Simulation summary

When perovskite-type GdRh3B (-3.6% uniaxial strain along [001]) is calculated with DFT-PBEsol, the cell volume per atom is 14 A^3/atom. As measured, unstrained GdRh3B (Pm-3m) has a volume of 14.64 Å³/atom (diffraction).